Task: estimate the DFT (PBEsol) result for rhombohedral Ca₂Ni₃Rh in No. 166.
Answer: formation enthalpy -0.3 eV per atom

When Ni2In3 (P-3m1) is measured, the formation enthalpy is -103.6 kJ/mol, or -0.2147 eV/atom (298.15 K, experimental value quoted from Schmid).
Q: What does r²SCAN+rVV10 give for trigonal Ni₂In₃ in No. 164?
A: The formation enthalpy is -0.2 eV per atom.

Q: What does r2SCAN meta-GGA give for trigonal AcHf₂N₃ in No. 164?
A: The formation enthalpy is -1.7 eV per atom.

Q: What does HSE06 hybrid DFT give for monoclinic BiTiO₃Cl in No. 12?
A: The formation enthalpy is -2.2 eV per atom.

Task: estimate the r²SCANh result for monoclinic Au₈Sc₇VS₁₆ in No. 12.
Answer: formation enthalpy -1.4 eV per atom

Task: estimate the r2SCAN meta-GGA result for orthorhombic Cd₇P₁₀ in No. 43.
Answer: formation enthalpy -0.2 eV per atom

Task: estimate the r2SCAN meta-GGA result for monoclinic BaAu₂Zn₃ in No. 12.
Answer: formation enthalpy -0.4 eV per atom

Q: What does r2SCAN meta-GGA give for tetragonal ZrGeO₄ in No. 141?
A: The formation enthalpy is -2.8 eV per atom.

Q: What does r2SCAN meta-GGA give for rhombohedral BiZnO₃ in No. 146?
A: The formation enthalpy is -1.2 eV per atom.

Task: estimate the r2SCAN meta-GGA result for hexagonal Sc₄SiN₃ in No. 194.
Answer: formation enthalpy -1.8 eV per atom

Q: What does r2SCAN meta-GGA give for tetragonal CuMg₂InS₄ in No. 121?
A: The formation enthalpy is -1.1 eV per atom.

Task: estimate the r2SCAN meta-GGA result for AgMg2InS4 in Pmn21.
Answer: formation enthalpy -1.1 eV per atom